DFT results

Crystal; Symmetry; Case; Theory; Remark; top zone-centre optical mode [cm^-1]; measured
PtCu2; Immm; -; PET-OMAD-S (machine-learned potential); without LO-TO splitting; 213; -
barium dihydride; Fm3̄m; -; LDA; without LO-TO splitting; 781; -
AlAsIn₂Sb₂; I4̄m2; -; PBEsol; without LO-TO splitting; 316; -
Ni₂Si₂Y; I4/mmm; -; PET-OMAD-S (machine-learned potential); without LO-TO splitting; 381; -
cubic strontium dichloride; -; -; PBEsol; without LO-TO splitting; 180; -
Pd₂Zr; I4/mmm; -; PET-OMAD-S (machine-learned potential); without LO-TO splitting; 179; -
cristobalite-like boron orthophosphate; -; -; PBE; without LO-TO splitting; 1072; -
cubic AuBiCa; -; -; PBEsol; without LO-TO splitting; 178; -
AgInTe2; I-42d; -; PBEsol; without LO-TO splitting; 165; highest zone-centre phonon 168 cm⁻¹ (far-infrared reflectivity)
AsPtY; F4̄3m; -; PBEsol; without LO-TO splitting; 196; -
MoSi2-type PdTi₂; -; +1.5% biaxial strain in the (001) plane, other dimensions held; MACE-MPA-0 (machine-learned potential); without LO-TO splitting; 306; -
B1 caesium chloride; -; -; PBEsol; without LO-TO splitting; 98; CsCl (Pm-3m): highest zone-centre phonon 101 cm⁻¹ (film, far-infrared transmission)
hcp hafnium metal; P6₃/mmc; +6.75% shear strain between [1-100] and [11-20]; r2SCAN; without LO-TO splitting; 91; -
Li2CP2; I4/mmm; -; LDA; without LO-TO splitting; 1252; -
beta-cristobalite silicon(IV) oxide; I4̄2d; -1% biaxial strain in the (001) plane; PBEsol; without LO-TO splitting; 1103; unstrained SiO2 (rutile (stishovite), P42/mnm): highest zone-centre phonon 967 cm⁻¹ (Raman scattering)
titanium orthosilicate; F4̄3m; -; MACE-MPA-0 (machine-learned potential); without LO-TO splitting; 1008; -
rock-salt tantalum(IV) carbide; Fm3̄m; +0.8% biaxial strain in the (001) plane; PBEsol; without LO-TO splitting; 575; -
fluorite-type lanthanum dihydride; Fm3̄m; +3% biaxial strain in the (001) plane, other dimensions held; PBEsol; without LO-TO splitting; 901; -
CaCN2; R-3m; +1.5% biaxial strain in the (0001) plane; r2SCAN; without LO-TO splitting; 2090; unstrained CaCN2 (R-3m): highest zone-centre phonon 2031 cm⁻¹ (powder, IR absorption)
AgCuGe₂; P3̄m1; -; PBEsol; without LO-TO splitting; 220; -
rock-salt titanium(IV) carbide; -; -0.8% biaxial strain in the (110) plane; PET-OMAD-S (machine-learned potential); without LO-TO splitting; 539; -
YPb3; Pm-3m; -; PET-OMAD-S (machine-learned potential); without LO-TO splitting; 118; -
CMoW; P3m1; -; r2SCAN; without LO-TO splitting; 613; -
AgAuInSn; P3m1; -; r2SCAN; without LO-TO splitting; 162; -